{"formula": "SnSi7Ge8", "sg": "Cm", "xc": "DFT-LDA", "remark": "doubtful: it includes the strain energy of another functional's geometry", "formation energy per atom [eV per atom]": 0.05}
{"formula": "Ag2TaNbO6", "sg": "R-3, #148", "xc": "GGA-PBE", "remark": "doubtful: it includes the strain energy of another functional's geometry", "formation energy per atom [eV per atom]": -1.89}
{"formula": "perovskite Ti3AlC", "xc": "revPBE", "DOS near E_F (about ±0.2 eV) [states/eV per atom]": 0.620}
{"formula": "α-cristobalite germanium oxide", "xc": "GGA-PBE", "calculated band-gap energy [eV]": 3.45, "measured": "GeO2 (rutile, P42/mnm): band gap = 4.6 eV"}
{"formula": "Ag2Al2SeS3", "sg": "C2, #5", "case": "under biaxial strain of +1.5% in the (001) plane", "xc": "GGA-PBEsol", "V/N [Å^3/atom]": 21.7}
{"formula": "TaOS", "sg": "Pmn21, #31", "case": "at p = 6 GPa", "xc": "DFT-LDA", "V/N [Å^3/atom]": 14.3}
{"formula": "HfTa2NbN4", "sg": "Cmmm, #65", "case": "at p = 6 GPa", "xc": "GGA-PBE", "DOS near E_F (about ±0.2 eV) [states/eV per atom]": 0.376}
{"formula": "La2ScAlO6", "sg": "P4/mmm, #123", "xc": "HSE", "calculated smallest valence-to-conduction band gap at the same k-point [eV]": 4.381}
{"formula": "LiMnAu2", "sg": "Fm-3m, #225", "case": "at p = 2 GPa", "xc": "GGA-PBEsol", "DOS near E_F (about ±0.2 eV) [states/eV per atom]": 0.445, "mean magnitude of the group velocity on the Fermi surface [10⁵ m/s]": 7.746, "spin polarisation of the electronic states near the Fermi level [%]": -33.94, "maximum atom-resolved spin moment [μB]": 3.764}
{"formula": "half-Heusler TiPtGe", "sg": "F-43m", "case": "+0.8% biaxial strain in the (001) plane", "xc": "HSE", "calculated band-gap energy [eV]": 1.58}
{"formula": "TaAl5", "sg": "P6322", "xc": "GGA-PBE", "remark": "doubtful", "DOS near E_F (about ±0.4 eV) [states/eV per atom]": 0.460}
{"formula": "Na2PtC2", "sg": "P-3m1, #164", "xc": "optB88-vdW", "V/N [Å^3/atom]": 18.5}
{"formula": "Al4SeS3", "sg": "P-3m1, #164", "case": "P-3m1 ordered phase, 0% dissimilar pairs", "xc": "RPBE+D3", "formation energy per atom [eV per atom]": -0.87}
{"formula": "ZrPtS2Se2", "case": "2D slab", "xc": "HSE03", "calculated smallest valence-to-conduction band gap at the same k-point [eV]": 1.419}
{"formula": "α-cristobalite-like CO2", "sg": "P41212", "xc": "PBEsol+D3", "calculated smallest valence-to-conduction band gap at the same k-point [eV]": 6.478}
{"formula": "Cd2SeTe", "sg": "P-4m2, #115", "case": "-2.4% (001) biaxial strain, out-of-plane dimension fixed", "xc": "GGA-PBEsol", "elastic strain energy [meV atom⁻¹]": 12.82, "average in-plane stress (σ_xx + σ_yy)/2 (tensile > 0) [GPa]": -2.668}
{"formula": "Pb2TiTaO6", "sg": "Pmm2, #25", "case": "at p = 1.5 GPa", "xc": "GGA-PBE", "a-axis lattice constant [Å]": 4.023, "unit-cell edge length b [Å]": 8.067, "length of lattice vector c [Å]": 4.022, "ρ [g/cm3]": 9.404, "avg. NN distance r_NN [Å]": 2.146, "mean distance between the titanium site and the 5 closest atoms [Å]": 2.014}
{"formula": "Zn2SSe", "sg": "P3m1, #156", "case": "uniaxial strain ∥ [0001]: -2.25%", "xc": "PET-OMat-S (machine-learned potential)", "elastic strain energy [meV atom⁻¹]": 3.811, "σ_uniaxial (tensile > 0) [GPa]": -2.431}
{"formula": "CdMn3Te4", "sg": "P-3m1", "case": "at 3 GPa", "xc": "optB86b-vdW", "V/N [Å^3/atom]": 23.0}
{"formula": "ZrNbMo2N4", "sg": "P2/m, #10", "xc": "PET-OMat-S (machine-learned potential)", "bulk modulus K [GPa]": 291}
{"formula": "W2GeSi3", "sg": "P2/m", "case": "+2.25% shear strain between [001] and [010]", "xc": "r²SCAN", "avg. NN distance r_NN [Å]": 2.587, "min. Ge–1NN distance [Å]": 2.637, "maximum distance from Ge to its first-shell neighbors [Å]": 2.726}
{"formula": "LaLuAl2O6", "sg": "R32", "case": "+2% biaxial strain in the (0001) plane", "xc": "GGA-PBE", "remark": "doubtful", "effective mass of electrons [m_0]": 2.29}
{"formula": "Ga2Te5", "sg": "I4/m", "xc": "HSE06@PBE", "calculated band-gap energy [eV]": 1.48, "measured": "Ga2Te5 (I4/m): smallest direct gap = 1.36 eV (film, optical absorption corrected for scattering)"}
{"formula": "sodium monoxide (Na2O)", "sg": "Pn-3m, #224", "case": "keeping the Ag2O lattice", "xc": "RPBE", "remark": "without LO-TO splitting", "top zone-centre optical mode [1/cm]": 501}